Relaxed structures from a DFT study of Ba on Bi's site in SrBi2Ta2O9 (Cmc21)

They can include metastable forms and reference structures, such as a clean host or a free molecule. Learned potentials proposed many of the starting structures, and made any amorphous part.

A periodic cell (BaBi15O72Sr8Ta16, charge -1), relaxed in r2SCAN with forces of up to 0.15 eV/Å left:
112
Lattice="0 0 -11.1166 0 11.1055 -5.5583 12.5713 -2.7764 0" pbc="T T T"
O 10.468 8.408 -15.516
O 1.701 8.4 -15.375
O 6.305 8.365 -15.142
O 12.552 3.938 -14.094
O 8.625 4.561 -14.113
O 3.953 7.268 -14.105
Ta 10.469 4.183 -14.006
Ta 2.106 6.963 -14.005
Sr 12.563 6.956 -13.96
Bi 5.061 4.03 -13.581
Bi 5.083 9.569 -13.593
Bi 7.575 6.766 -13.539
O 10.452 2.696 -12.733
O 2.024 5.486 -12.748
O 10.504 8.246 -12.737
O 1.707 2.724 -12.589
O 10.874 5.496 -12.607
O 1.709 8.271 -12.602
O 6.375 2.788 -12.423
O 6.329 8.265 -12.365
O 6.269 5.508 -12.347
O 3.945 3.95 -11.411
O 8.626 6.606 -11.359
O 8.603 1.019 -11.293
O 12.553 1.619 -11.268
O 3.952 9.348 -11.291
O 0.004 9.945 -11.276
Sr 0.003 1.399 -11.19
Ta 10.454 1.383 -11.216
Ta 2.106 4.187 -11.233
Sr 12.569 4.159 -11.193
Ta 10.465 6.928 -11.22
Ta 2.114 9.701 -11.212
Ba 4.597 1.34 -10.992
Bi 7.54 -1.226 -10.755
Bi 7.459 4.223 -10.776
Bi 5.065 7.109 -10.808
O 2.083 5.65 -9.955
O 10.486 8.405 -9.952
O 2.186 0.103 -9.947
O 10.447 2.862 -9.947
O 10.858 0.058 -9.827
O 1.793 2.832 -9.833
O 10.863 5.603 -9.828
O 1.692 8.385 -9.819
O 6.257 5.634 -9.588
O 6.328 8.411 -9.585
O 6.266 -0.048 -9.492
O 6.354 2.867 -9.466
O 3.954 7.303 -8.558
O 8.631 -1.063 -8.534
O 0.011 1.156 -8.547
O 8.631 4.563 -8.486
O 0 6.702 -8.502
Ta 10.471 -1.373 -8.441
Ta 2.104 1.409 -8.394
Sr 0 4.18 -8.423
Ta 10.466 4.184 -8.434
Ta 2.11 6.959 -8.442
Sr 12.569 6.958 -8.421
O 3.931 1.768 -8.323
Bi 7.452 1.246 -8.105
Bi 5.045 3.939 -8.045
Bi 7.549 6.72 -8.01
Bi 5.077 9.509 -8.04
O 2.069 -0.095 -7.164
O 10.46 2.692 -7.173
O 2.111 5.468 -7.182
O 10.464 8.247 -7.183
O 10.88 -0.058 -7.047
O 1.638 2.734 -7.03
O 10.899 5.506 -7.046
O 1.716 8.279 -7.043
O 6.241 -0.054 -6.774
O 6.299 2.675 -6.767
O 6.278 5.433 -6.795
O 6.293 8.193 -6.799
O 8.628 6.563 -5.784
O 3.959 9.382 -5.754
O 8.625 0.994 -5.721
Ta 10.459 1.376 -5.665
O 12.564 1.648 -5.714
O 3.935 3.776 -5.748
Ta 2.101 4.162 -5.664
Ta 10.465 6.936 -5.669
Ta 2.102 9.705 -5.658
O 0.021 9.985 -5.727
Sr 12.563 -1.408 -5.624
Sr 12.569 4.156 -5.637
Bi 5.042 1.55 -5.261
Bi 7.563 -1.171 -5.232
Bi 7.545 4.309 -5.237
Bi 5.05 7.073 -5.225
O 2.119 0.082 -4.381
O 10.442 2.856 -4.392
O 2.098 5.646 -4.404
O 10.893 0.05 -4.271
O 1.703 2.836 -4.26
O 10.872 5.615 -4.278
O 6.266 0.089 -4.019
O 6.311 2.844 -4.044
O 6.29 5.619 -4.027
O 8.631 -1.028 -3.035
Ta 10.466 -1.369 -2.888
O 0.009 1.149 -2.935
Ta 2.107 1.416 -2.89
Sr 12.564 1.409 -2.86
O 3.958 1.772 -2.903
Bi 7.53 1.247 -2.434
O 2.14 -0.051 -1.59
O 10.85 -0.053 -1.487
O 6.334 -0.162 -1.296

A periodic cell (BaBi15O72Sr8Ta16, charge +1), relaxed in r2SCAN with forces of up to 0.35 eV/Å left:
112
Lattice="0 0 -11.1166 0 11.1055 -5.5583 12.5713 -2.7764 0" pbc="T T T"
O 10.429 8.422 -15.498
O 1.695 8.379 -15.374
O 6.274 8.36 -15.097
O 12.528 3.947 -14.085
O 8.618 4.595 -14.146
Ta 10.467 4.188 -13.999
Ta 2.096 6.971 -13.979
Sr 12.568 6.962 -13.958
O 3.945 7.263 -14.049
Bi 7.553 6.851 -13.614
Bi 5.056 9.563 -13.57
Bi 5.044 4.106 -13.522
O 10.42 2.69 -12.738
O 1.987 5.498 -12.737
O 10.542 8.259 -12.737
O 1.681 2.726 -12.6
O 10.824 5.496 -12.589
O 1.694 8.295 -12.597
O 6.399 2.736 -12.355
O 6.343 5.52 -12.358
O 6.314 8.259 -12.336
O 3.912 3.941 -11.49
O 8.641 0.901 -11.364
O 12.54 1.63 -11.262
O 8.615 6.756 -11.342
O 3.962 9.325 -11.262
Sr 0.009 1.388 -11.178
Ta 10.467 1.383 -11.216
Ta 2.084 4.18 -11.233
Sr 12.558 4.173 -11.189
Ta 10.505 6.97 -11.215
O 12.563 7.166 -11.248
Ta 2.135 9.701 -11.2
Ba 4.457 1.22 -11.058
O 6.395 2.882 -10.876
Bi 7.802 4.599 -10.818
Bi 5.071 7.053 -10.781
Bi 7.507 -1.211 -10.739
O 2.153 0.071 -9.916
O 10.423 2.855 -9.948
O 2.082 5.643 -9.947
O 10.484 8.433 -9.944
O 10.852 0.057 -9.819
O 1.781 2.821 -9.846
O 10.797 5.607 -9.834
O 1.693 8.384 -9.815
O 6.349 5.62 -9.583
O 6.329 8.365 -9.551
O 6.253 -0.032 -9.457
O 0.011 1.166 -8.539
O 12.546 3.951 -8.514
O 8.592 4.51 -8.525
Ta 2.103 6.96 -8.452
O 3.959 7.276 -8.547
Ta 10.505 -1.356 -8.43
O 8.639 -0.995 -8.394
Ta 2.109 1.415 -8.386
O 3.935 1.803 -8.385
Sr 0.003 4.191 -8.442
Ta 10.461 4.174 -8.422
Sr 12.556 6.942 -8.416
Bi 7.578 1.062 -7.957
Bi 5.047 9.466 -8.026
Bi 7.527 6.717 -7.933
Bi 4.912 3.962 -7.769
O 10.476 2.69 -7.172
O 2.091 5.475 -7.187
O 10.453 8.248 -7.169
O 2.084 -0.075 -7.133
O 10.93 -0.04 -7.04
O 1.648 2.744 -7.033
O 10.842 5.508 -7.043
O 1.706 8.281 -7.046
O 6.29 2.645 -6.813
O 6.266 8.188 -6.76
O 6.268 -0.12 -6.716
O 6.22 5.457 -6.723
O 8.626 0.969 -5.832
O 3.933 3.853 -5.833
O 3.938 9.402 -5.759
Ta 10.464 1.372 -5.661
Ta 2.029 4.188 -5.651
O 0.006 4.442 -5.702
O 8.604 6.545 -5.716
O 12.569 7.191 -5.72
Sr 0.008 1.366 -5.622
Sr 12.541 4.181 -5.632
Ta 10.446 6.941 -5.643
Ta 2.069 9.684 -5.649
Bi 7.554 -1.316 -5.228
Bi 5.018 7.073 -5.2
Bi 5.102 1.493 -5.146
Bi 7.57 4.322 -5.14
O 2.126 0.073 -4.361
O 10.41 2.856 -4.399
O 2.103 5.647 -4.388
O 10.878 0.068 -4.268
O 1.731 2.843 -4.266
O 10.872 5.623 -4.269
O 6.307 0.027 -4.004
O 6.27 5.644 -3.996
O 6.324 2.841 -3.948
O 8.646 -0.997 -2.979
O 0.004 1.144 -2.956
Ta 10.509 -1.374 -2.862
Ta 2.104 1.41 -2.884
O 3.96 1.762 -2.888
Sr 12.56 1.42 -2.844
Bi 7.663 1.043 -2.423
O 2.122 -0.029 -1.557
O 10.904 -0.05 -1.493
O 6.333 -0.206 -1.282

A periodic cell (BaBi15O72Sr8Ta16, charge +3), relaxed in r2SCAN with forces of up to 0.42 eV/Å left:
112
Lattice="0 0 -11.1166 0 11.1055 -5.5583 12.5713 -2.7764 0" pbc="T T T"
O 10.458 8.374 -15.46
O 1.684 8.339 -15.369
O 6.298 8.364 -15.121
O 8.64 4.574 -14.138
O 3.971 7.243 -14.109
Ta 10.477 4.171 -13.992
O 0.015 6.684 -14.014
Ta 2.115 6.947 -13.972
Sr 0.01 9.723 -13.96
Bi 7.596 6.858 -13.671
Bi 5.097 9.578 -13.586
O 10.47 2.696 -12.686
O 2.159 5.462 -12.703
O 10.478 8.272 -12.686
O 1.89 2.72 -12.57
O 10.852 5.499 -12.602
O 1.747 8.277 -12.581
O 6.34 5.543 -12.497
O 6.371 8.276 -12.35
O 5.832 2.904 -12.211
O 8.574 0.991 -11.28
O 4.163 4.333 -11.35
O 0.077 4.357 -11.274
O 8.635 6.523 -11.308
O 12.538 7.147 -11.267
Sr 0.029 1.354 -11.183
Ta 10.39 1.358 -11.213
Ta 1.972 4.173 -11.209
Sr 12.551 4.169 -11.194
Ta 10.555 6.94 -11.205
O 3.993 9.368 -11.192
Ta 2.16 9.667 -11.185
Ba 4.408 1.027 -11.046
O 5.262 3.511 -10.958
Bi 7.697 4.637 -10.868
Bi 5.04 7.093 -10.809
Bi 7.536 -1.221 -10.742
O 2.128 0.025 -9.879
O 10.531 2.812 -9.927
O 2.077 5.618 -9.926
O 10.452 8.392 -9.892
O 10.877 0.04 -9.842
O 1.902 2.797 -9.848
O 10.873 5.582 -9.829
O 1.677 8.354 -9.82
O 6.33 5.689 -9.618
O 6.342 8.4 -9.564
O 6.282 -0.03 -9.462
O 8.622 4.523 -8.644
O 3.962 7.306 -8.588
O 0.017 1.174 -8.521
O 0.003 6.701 -8.457
Ta 10.52 -1.375 -8.431
O 8.655 -0.98 -8.438
Ta 2.14 1.376 -8.357
O 3.968 1.721 -8.353
Sr 0 4.17 -8.411
Ta 10.475 4.163 -8.434
Ta 2.107 6.941 -8.44
Sr 0.003 9.711 -8.408
Bi 5.036 9.455 -8.083
Bi 7.521 6.733 -7.968
Bi 7.623 1.072 -7.935
Bi 4.904 3.955 -7.731
O 2.16 5.464 -7.163
O 2.073 -0.087 -7.09
O 10.45 2.701 -7.142
O 10.827 5.507 -7.05
O 10.43 8.272 -7.123
O 10.923 -0.039 -7.047
O 1.681 2.731 -7.032
O 1.724 8.269 -7.042
O 6.329 2.66 -6.804
O 6.255 5.44 -6.755
O 6.269 8.198 -6.794
O 6.31 -0.135 -6.732
O 8.631 0.962 -5.81
O 3.962 3.817 -5.787
Ta 10.474 1.354 -5.657
O 0.025 4.421 -5.725
O 8.603 6.522 -5.692
O 3.936 9.35 -5.707
O 0.004 9.942 -5.732
Sr 0.018 1.354 -5.631
Ta 2.035 4.167 -5.642
Sr 12.542 4.155 -5.64
Ta 10.446 6.914 -5.641
Ta 2.048 9.645 -5.638
Bi 7.577 -1.315 -5.284
Bi 4.974 7.155 -5.252
Bi 5.085 1.5 -5.155
Bi 7.607 4.317 -5.222
O 10.471 2.808 -4.355
O 2.107 5.599 -4.357
O 2.026 0.02 -4.326
O 10.908 0.032 -4.279
O 1.726 2.809 -4.26
O 10.902 5.58 -4.272
O 6.299 5.655 -4.053
O 6.348 0.045 -4.033
O 6.281 2.921 -3.959
O 3.988 1.634 -3.042
Ta 10.536 -1.381 -2.851
O 8.67 -0.877 -2.938
O 0 1.18 -2.865
Ta 2.151 1.375 -2.893
Sr 0 4.173 -2.872
Bi 5.019 4.297 -2.715
Bi 7.628 0.996 -2.479
O 2.157 -0.036 -1.524
O 10.894 -0.021 -1.468
O 6.332 -0.203 -1.288

A periodic cell (BaBi15O72Sr8Ta16, atomic moments summing to 0.9 μB), relaxed in r2SCAN with forces of up to 0.12 eV/Å left:
112
Lattice="0 0 -11.1166 0 11.1055 -5.5583 12.5713 -2.7764 0" pbc="T T T"
O 10.45 8.412 -15.51
O 1.7 8.394 -15.388
O 6.294 8.362 -15.131
O 12.553 3.937 -14.118
O 8.621 4.55 -14.122
O 3.952 7.285 -14.1
Ta 10.477 4.183 -14.012
Ta 2.101 6.971 -14.008
Sr 12.559 6.957 -13.975
Bi 5.052 4.005 -13.558
Bi 5.067 9.546 -13.584
Bi 7.566 6.771 -13.525
O 10.459 2.705 -12.733
O 2.014 5.502 -12.747
O 10.509 8.256 -12.737
O 1.695 2.743 -12.611
O 10.875 5.502 -12.619
O 1.702 8.29 -12.618
O 6.386 2.79 -12.392
O 6.316 8.253 -12.355
O 6.261 5.506 -12.331
O 3.939 3.937 -11.43
O 8.624 6.598 -11.362
O 8.602 1.017 -11.309
O 12.551 1.628 -11.257
O 3.95 9.335 -11.3
O 0.008 9.959 -11.28
Sr 12.568 -1.37 -11.209
Ta 10.452 1.389 -11.221
Ta 2.098 4.192 -11.239
Sr 12.566 4.166 -11.201
Ta 10.467 6.932 -11.225
Ta 2.113 9.71 -11.217
Ba 4.585 1.326 -10.992
Bi 7.521 -1.248 -10.765
Bi 7.442 4.242 -10.79
Bi 5.034 7.106 -10.795
O 2.102 5.655 -9.959
O 10.474 8.408 -9.953
O 2.21 0.099 -9.929
O 1.781 2.829 -9.853
O 10.431 2.862 -9.945
O 10.848 0.053 -9.834
O 10.858 5.608 -9.837
O 1.69 8.391 -9.834
O 6.202 5.593 -9.559
O 6.321 8.387 -9.579
O 6.27 -0.053 -9.479
O 6.349 2.866 -9.445
O 0.023 1.156 -8.555
O 3.947 7.318 -8.552
O 8.627 -1.041 -8.48
O 12.568 3.943 -8.526
O 8.626 4.574 -8.478
Ta 2.096 6.974 -8.453
Ta 10.468 -1.368 -8.443
Ta 2.07 1.426 -8.403
Sr 12.558 1.424 -8.449
Ta 10.46 4.194 -8.441
Sr 12.567 6.969 -8.43
O 3.919 1.876 -8.317
Bi 7.503 1.161 -8.07
Bi 7.541 6.707 -8.004
Bi 5.06 9.48 -8.02
Bi 5.103 3.866 -7.949
O 2.097 -0.062 -7.156
O 10.481 2.703 -7.172
O 2.073 5.497 -7.19
O 10.481 8.264 -7.18
O 10.907 -0.044 -7.059
O 10.901 5.521 -7.056
O 1.706 8.303 -7.056
O 1.614 2.753 -7.048
O 6.242 -0.078 -6.751
O 6.265 5.399 -6.794
O 6.289 8.176 -6.781
O 6.343 2.621 -6.739
O 3.945 3.837 -5.927
O 8.632 0.972 -5.756
O 8.621 6.562 -5.808
O 3.955 9.377 -5.764
Ta 10.455 1.376 -5.675
Ta 2.069 4.184 -5.688
Sr 12.562 4.171 -5.653
O 0.015 4.433 -5.697
Ta 10.459 6.942 -5.675
Ta 2.096 9.709 -5.659
O 0.017 9.993 -5.709
Sr 12.566 -1.404 -5.624
Bi 7.564 -1.223 -5.214
Bi 5.09 1.477 -5.236
Bi 7.572 4.289 -5.166
Bi 5.031 7.068 -5.199
O 2.14 0.08 -4.372
O 10.428 2.853 -4.397
O 2.138 5.644 -4.407
O 10.897 0.055 -4.284
O 1.781 2.844 -4.284
O 10.858 5.616 -4.288
O 6.28 0.066 -4.013
O 6.311 2.828 -4.029
O 6.289 5.619 -4.023
O 8.634 -1.02 -3.032
O 0.02 1.169 -2.964
Ta 10.473 -1.36 -2.894
Ta 2.121 1.419 -2.888
Sr 12.57 1.408 -2.87
O 3.976 1.766 -2.857
Bi 7.547 1.224 -2.404
O 2.131 -0.032 -1.574
O 10.859 -0.039 -1.5
O 6.332 -0.18 -1.283

A periodic cell (BaBi15O72Sr8Ta16, charge +2, atomic moments summing to 0.9 μB), relaxed in r2SCAN with forces of up to 0.75 eV/Å left:
112
Lattice="0 0 -11.1166 0 11.1055 -5.5583 12.5713 -2.7764 0" pbc="T T T"
O 10.425 8.418 -15.497
O 1.699 8.363 -15.378
O 6.272 8.357 -15.093
O 12.526 3.95 -14.078
O 8.609 4.584 -14.143
Ta 10.46 4.18 -13.997
Ta 2.092 6.966 -13.973
Sr 12.568 6.954 -13.975
O 3.944 7.242 -14.042
Bi 7.536 6.847 -13.653
Bi 4.99 4.163 -13.585
Bi 5.06 9.567 -13.581
O 10.426 2.679 -12.743
O 1.993 5.498 -12.716
O 10.496 8.24 -12.736
O 1.673 2.729 -12.604
O 10.823 5.491 -12.588
O 1.692 8.299 -12.596
O 6.33 2.686 -12.43
O 6.349 5.489 -12.384
O 6.314 8.25 -12.338
O 3.927 3.904 -11.485
O 8.649 0.87 -11.393
O 8.617 6.677 -11.281
O 12.555 7.175 -11.252
Sr 0.009 1.384 -11.17
Ta 10.472 1.38 -11.215
O 12.539 1.611 -11.248
Sr 12.558 4.147 -11.201
Ta 2.097 4.162 -11.23
Ta 10.568 6.967 -11.212
O 3.97 9.307 -11.239
Ta 2.149 9.692 -11.195
O 6.539 2.842 -11.066
Ba 4.408 1.186 -11.039
Bi 7.518 -1.193 -10.755
Bi 7.809 4.739 -10.757
Bi 5.033 7.091 -10.77
O 10.41 2.853 -9.959
O 10.473 8.429 -9.951
O 2.14 0.051 -9.894
O 2.082 5.623 -9.934
O 10.837 0.049 -9.815
O 1.788 2.798 -9.849
O 10.828 5.603 -9.835
O 1.67 8.368 -9.826
O 6.307 5.645 -9.571
O 6.309 8.391 -9.551
O 6.259 -0.021 -9.462
O 8.602 4.549 -8.587
O 3.949 7.298 -8.565
O 12.569 -1.618 -8.519
O 12.53 3.933 -8.511
Ta 2.103 6.955 -8.454
Ta 10.494 -1.361 -8.426
O 8.63 -0.984 -8.386
Ta 2.105 1.406 -8.374
O 3.932 1.786 -8.379
Sr 0.003 4.173 -8.447
Ta 10.485 4.165 -8.424
Sr 12.56 6.938 -8.402
Bi 5.031 9.495 -8.032
Bi 7.591 1.064 -7.939
Bi 7.512 6.753 -7.894
Bi 4.9 3.973 -7.756
O 10.444 2.68 -7.181
O 2.095 5.486 -7.173
O 10.46 8.238 -7.173
O 2.079 -0.073 -7.107
O 1.697 8.283 -7.053
O 10.92 -0.047 -7.036
O 1.648 2.75 -7.037
O 10.827 5.496 -7.038
O 6.289 2.654 -6.801
O 6.247 8.208 -6.757
O 6.267 -0.125 -6.721
O 6.21 5.468 -6.708
O 8.618 0.96 -5.816
O 3.929 3.85 -5.828
O 3.932 9.408 -5.752
Ta 10.458 1.367 -5.658
O 0.001 4.439 -5.712
O 8.588 6.565 -5.73
O 12.564 7.18 -5.716
Sr 0.01 1.379 -5.626
Ta 2.017 4.187 -5.648
Sr 12.537 4.177 -5.625
Ta 10.438 6.939 -5.641
Ta 2.058 9.674 -5.648
Bi 7.55 -1.326 -5.25
Bi 4.984 7.096 -5.208
Bi 5.092 1.51 -5.144
Bi 7.558 4.301 -5.139
O 10.414 2.855 -4.404
O 2.095 5.627 -4.367
O 2.129 0.051 -4.341
O 10.876 0.067 -4.265
O 1.722 2.83 -4.273
O 10.857 5.619 -4.269
O 6.319 0.035 -4.015
O 6.282 2.885 -3.961
O 6.255 5.655 -3.998
O 8.648 -1.006 -2.976
O 0.005 1.134 -2.965
Ta 10.529 -1.382 -2.862
Ta 2.109 1.411 -2.881
O 3.959 1.786 -2.885
Sr 12.56 1.421 -2.841
Bi 7.715 0.99 -2.47
O 10.91 -0.062 -1.495
O 2.125 -0.016 -1.539
O 6.339 -0.187 -1.292

A periodic cell (BaBi15O72Sr8Ta16, charge +3), relaxed in r2SCAN with forces of up to 0.24 eV/Å left:
112
Lattice="0 0 -11.1166 0 11.1055 -5.5583 12.5713 -2.7764 0" pbc="T T T"
O 10.476 8.389 -15.496
O 1.689 8.406 -15.418
O 6.164 8.857 -15.214
O 0.046 6.726 -14.128
O 3.964 7.626 -14.066
Ta 10.471 4.182 -14.001
O 8.627 4.553 -14.007
Ta 2.039 7.009 -14.011
Sr 12.515 6.959 -14.016
Bi 5.06 4.077 -13.58
Bi 7.704 6.657 -13.451
Bi 5.094 9.42 -13.355
O 2.088 5.515 -12.777
O 10.533 2.719 -12.707
O 10.496 8.281 -12.738
O 1.766 2.723 -12.599
O 10.915 5.525 -12.635
O 1.651 8.274 -12.606
O 6.356 2.765 -12.414
O 6.316 5.46 -12.298
O 6.37 8.149 -12.301
O 3.954 9.445 -11.566
O 3.99 4 -11.449
O 8.637 6.586 -11.351
O 8.639 0.941 -11.343
Sr 0.003 1.402 -11.257
Ba 4.45 1.366 -11.173
Ta 10.481 1.367 -11.222
Sr 12.568 4.144 -11.185
Ta 2.138 4.215 -11.25
O 0.041 4.37 -11.236
Ta 10.467 6.942 -11.232
Ta 2.031 9.732 -11.242
O 0.03 9.97 -11.231
Bi 7.7 -1.419 -11.125
Bi 7.445 4.034 -10.782
Bi 5.077 6.929 -10.744
O 2.145 0.113 -10.011
O 2.151 5.67 -9.969
O 10.883 0.027 -9.853
O 10.438 2.828 -9.935
O 10.856 5.598 -9.854
O 10.465 8.399 -9.941
O 1.966 2.82 -9.837
O 1.812 8.41 -9.846
O 6.231 5.496 -9.557
O 6.307 8.346 -9.582
O 6.32 2.75 -9.455
O 4.739 0.217 -8.84
O 8.555 -1.004 -8.651
O 0.029 1.203 -8.582
O 0.034 6.723 -8.562
Ta 10.355 -1.346 -8.48
Ta 10.48 4.19 -8.46
O 3.994 7.314 -8.485
Ta 1.926 1.364 -8.446
Sr 0.024 4.196 -8.441
O 8.631 4.524 -8.438
Ta 2.125 6.957 -8.441
Sr 12.57 6.953 -8.447
O 4.055 1.293 -8.214
Bi 5.13 3.949 -8.042
Bi 7.618 6.632 -8.023
Bi 5.027 9.45 -8.036
Bi 7.581 1.263 -7.826
O 1.944 -0.129 -7.238
O 10.545 2.723 -7.168
O 2.115 5.469 -7.183
O 10.526 8.285 -7.158
O 10.859 -0.046 -7.096
O 1.819 2.71 -7.073
O 10.9 5.524 -7.075
O 1.675 8.282 -7.078
O 6.345 -0.213 -6.769
O 6.272 5.414 -6.828
O 6.366 8.214 -6.765
O 6.354 2.672 -6.702
O 8.633 1.086 -5.856
O 8.624 6.642 -5.861
O 3.921 9.341 -5.877
Ta 10.515 1.396 -5.684
O 3.996 3.76 -5.681
Sr 12.567 4.143 -5.681
Ta 2.183 4.185 -5.655
O 0.022 4.37 -5.721
Ta 10.486 6.929 -5.686
Ta 2.062 9.703 -5.699
O 0.01 9.976 -5.741
Sr 12.551 -1.353 -5.641
Bi 7.5 4.366 -5.221
Bi 4.999 7.253 -5.156
Bi 7.573 -1.268 -5.091
Bi 5.005 1.591 -5.132
O 2.19 0.115 -4.446
O 10.474 2.836 -4.366
O 2.231 5.687 -4.407
O 10.811 0.039 -4.299
O 1.717 2.862 -4.28
O 10.837 5.585 -4.3
O 6.301 0.082 -3.964
O 6.323 2.904 -4.004
O 6.317 5.782 -4.013
O 0.034 1.171 -2.992
Ta 10.479 -1.368 -2.889
O 8.61 -1.092 -2.87
Ta 2.095 1.429 -2.929
O 3.978 1.801 -2.949
Sr 0.005 4.179 -2.877
Bi 7.549 1.247 -2.393
O 2.142 -0.047 -1.641
O 10.904 -0.028 -1.524
O 6.35 -0.179 -1.179

A periodic cell (BaBi15O72Sr8Ta16, charge +1), relaxed in r2SCAN with forces of up to 0.24 eV/Å left:
112
Lattice="0 0 -11.1166 0 11.1055 -5.5583 12.5713 -2.7764 0" pbc="T T T"
O 10.322 8.443 -15.5
O 1.711 8.393 -15.401
O 6.295 8.347 -15.121
O 12.533 3.922 -14.146
O 8.608 4.571 -14.11
O 3.948 7.272 -14.061
Ta 10.473 4.19 -14.026
Ta 2.084 6.957 -14.021
Sr 12.559 6.965 -13.993
Bi 5.086 4.006 -13.519
Bi 7.596 6.736 -13.523
Bi 4.976 9.42 -13.542
O 10.449 2.72 -12.749
O 2.01 5.509 -12.74
O 10.402 8.306 -12.744
O 1.705 2.754 -12.624
O 10.866 5.525 -12.648
O 1.671 8.296 -12.644
O 6.397 2.77 -12.34
O 6.304 5.474 -12.324
O 6.309 8.205 -12.322
O 3.946 3.936 -11.395
O 3.925 9.31 -11.357
O 8.614 0.999 -11.346
O 12.549 1.643 -11.275
O 8.621 6.541 -11.347
O 12.548 7.201 -11.301
Sr 12.569 -1.355 -11.233
Ta 10.462 1.403 -11.234
Ta 2.1 4.194 -11.242
Sr 12.565 4.177 -11.226
Ta 10.464 6.954 -11.246
Ta 2.097 9.711 -11.238
Ba 4.581 1.312 -10.978
Bi 7.509 -1.275 -10.788
Bi 7.585 4.226 -10.777
Bi 5.066 6.978 -10.784
O 10.407 2.875 -9.959
O 10.442 8.408 -9.954
O 2.163 0.106 -9.937
O 10.88 0.066 -9.873
O 1.764 2.824 -9.859
O 2.105 5.645 -9.946
O 10.867 5.624 -9.868
O 1.704 8.399 -9.846
O 6.276 5.51 -9.585
O 6.306 8.334 -9.577
O 6.252 -0.076 -9.444
O 6.665 2.694 -9.287
O 12.521 -1.621 -8.565
O 0.014 6.756 -8.587
Ta 10.507 -1.321 -8.458
O 8.65 -0.687 -8.469
Sr 0.018 4.228 -8.481
Ta 10.508 4.232 -8.46
O 8.662 4.608 -8.468
Ta 2.093 6.984 -8.46
Sr 12.564 7 -8.455
O 3.957 7.292 -8.523
Ta 2.103 1.432 -8.41
O 3.925 1.761 -8.354
Bi 7.314 1.053 -7.968
Bi 5.101 3.873 -7.98
Bi 7.587 6.652 -7.956
Bi 5.033 9.442 -7.973
O 2.037 -0.052 -7.16
O 10.616 2.767 -7.194
O 2.012 5.517 -7.166
O 10.492 8.286 -7.172
O 10.955 -0.012 -7.081
O 1.612 2.773 -7.065
O 10.923 5.562 -7.076
O 1.686 8.326 -7.072
O 6.281 5.382 -6.761
O 6.164 -0.166 -6.703
O 6.301 2.55 -6.713
O 6.303 8.179 -6.747
O 8.615 1.162 -6.204
O 3.953 3.835 -5.856
O 8.626 6.536 -5.823
O 3.936 9.446 -5.801
Ta 10.506 1.421 -5.733
Ta 2.125 4.175 -5.696
Sr 12.567 4.173 -5.673
Ta 10.464 6.961 -5.669
O 12.553 7.236 -5.661
Ta 2.074 9.719 -5.665
Sr 12.557 -1.379 -5.635
O 12.523 1.643 -5.634
Bi 7.504 -1.337 -5.153
Bi 5.08 7.004 -5.215
Bi 5.023 1.47 -5.113
Bi 7.589 4.274 -5.15
O 2.128 0.073 -4.38
O 10.332 2.866 -4.429
O 2.124 5.638 -4.405
O 10.694 0.074 -4.333
O 1.763 2.841 -4.299
O 10.847 5.621 -4.299
O 6.28 0.045 -3.994
O 6.311 2.822 -4.003
O 6.302 5.607 -4.002
O 12.553 -1.552 -3.023
O 8.572 -1.09 -2.967
Ta 10.429 -1.356 -2.897
Ta 2.092 1.425 -2.905
Sr 12.553 1.39 -2.897
O 3.965 1.724 -2.876
Bi 7.558 1.206 -2.337
O 2.039 -0.011 -1.583
O 10.851 -0.019 -1.538
O 6.316 -0.194 -1.241
